DFT results

DFT (LDA) gives ZrCuSiAs-type LaZnAsO (P4/nmm, no. 129) a theoretical VBM–CBM gap of 0.45 eV. Experimentally, LaZnAsO (P4/nmm) has a band gap of 1.5 eV (tetragonal ZrCuSiAs-type, quoted from earlier work).
DFT-HSE06 gives Br6 K1 Pb1 Tl1 (P312, no. 149) (remark: without LO-TO splitting) an ω_max(Γ) of 147 cm-1.